Simulation summary

When PdLiKCl6 in P312, trigonal (-0.8% biaxial strain in the (11-20) plane) is calculated with DD-RSH-CAM, the theoretical energy band gap is 4.2 eV.
When Sn2PtSrSi in I4mm, tetragonal is calculated with r²SCAN, the theoretical energy band gap is 0.0 eV.
We ran r²SCAN on PbLa3O2 in Fmmm, orthorhombic and found that its theoretical energy band gap is 0.0 eV.
We ran HSE06 on chalcopyrite ZnSiP2 (-2% uniaxial strain along [110]) and found that its theoretical energy band gap is 2.1 eV. Experimentally, unstrained ZnSiP2 (I-42d) has a band gap of 2.2 eV (approximate value).
When monoclinic AgCNS (at 12 GPa) is calculated with HSE06, the theoretical energy band gap is 2.6 eV. As measured, AgCNS (C2/c) has a band gap of 3.4 eV (powder, nanostructure, diffuse reflectance).
When GaZnY in P6_3mc, hexagonal (at 4 GPa) is calculated with LDA, the theoretical energy band gap is 0.0 eV.
When Cu2SrO2 in I4_1/amd, tetragonal (+2% uniaxial strain along [001]) is calculated with r²SCAN+D4, the theoretical energy band gap is 2.0 eV. Measurements on unstrained Cu2SrO2 (tetragonal, I41/amd) find a band gap of 3.3 eV (direct).
We ran PBEsol+DMFT on PtMoW2 in P4/mmm, tetragonal and found that its theoretical energy band gap is 0.0 eV.
We ran PBEsol on rutile-type CaBr2 and found that its theoretical energy band gap is 4.4 eV.
When In5Ga2P7 in Imm2, orthorhombic is calculated with HSE06, the theoretical energy band gap is 1.6 eV.
We ran HSE06 on InV4C2As in P-6m2, hexagonal and found that its theoretical energy band gap is 0.0 eV.
When SrBa2S3 in P-3m1, trigonal is calculated with SOGGA11-X, the theoretical energy band gap is 4.9 eV.
When PbIn2CaBr6 in R3, rhombohedral is calculated with rev-vdW-DF2, the theoretical energy band gap is 3.0 eV.
When In7N3Sb4 in R3, rhombohedral (at 6 GPa) is calculated with HSE06 (remark: doubtful), the theoretical energy band gap is 0.2 eV.
When stannite ZnCu2GeS4 in I-42m, tetragonal (+2.4% uniaxial strain along [001]) is calculated with HISS, the theoretical energy band gap is 2.4 eV. Experimentally, unstrained ZnCu2GeS4 (stannite, I-42m) has a band gap of 2.25 eV (300 K, direct).
We ran PBEsol+DMFT on NbTa2C3 in P4/nmm, tetragonal and found that its theoretical energy band gap is 0.0 eV.
We ran LDA on ordered Mg0.8Cd0.2S in I-4m2, tetragonal and found that its theoretical energy band gap is 2.4 eV.
We ran LDA on SnGe2Si3N8 in R-3m, rhombohedral and found that its theoretical energy band gap is 1.9 eV.
When Al2SrS4 in I422, tetragonal is calculated with DD-RSH-CAM, the theoretical energy band gap is 5.7 eV.
When wurtzite CdS in P63mc is calculated with PBEsol, the theoretical energy band gap is 1.1 eV. Experimentally, it has a band gap of 2.4 eV (bulk).
When Hg3Zn4Se7 in R3 (on the lattice of Cd3Zn4Se7) is calculated with DD-PBE0, the theoretical energy band gap is 0.9 eV.
When MoTi3Si2 in Fmm2, orthorhombic (+1% uniaxial strain along [010]) is calculated with HSE06, the theoretical energy band gap is 0.0 eV.
We ran HISS on WMgO4 in I4_1/a, tetragonal and found that its theoretical energy band gap is 5.2 eV. In the lab, WMgO4 (wolframite, monoclinic, P2/c) shows a band gap of 4.06 eV.
When MgHg3S2Te2 in Pm (+1.6% biaxial strain in the (001) plane, other dimensions held) is calculated with rVV10, the theoretical energy band gap is 0.0 eV.